Calculated properties

1. GeSe (space group R-3m), 2D sheet, 3-layer-thick film: DFT (LDA) calculated E_g (direct) 0.710 eV; vs experiment: GeSe (Pnma): smallest direct gap 1.52 eV (nanostructure, 4 layers, diffuse reflectance)
2. TiTaWAl intermetallic (space group F-43m), substitutional Nb on the Ti site, 1 of 8 replaced: hybrid DFT (HSE06) energy of substitution 0.74 eV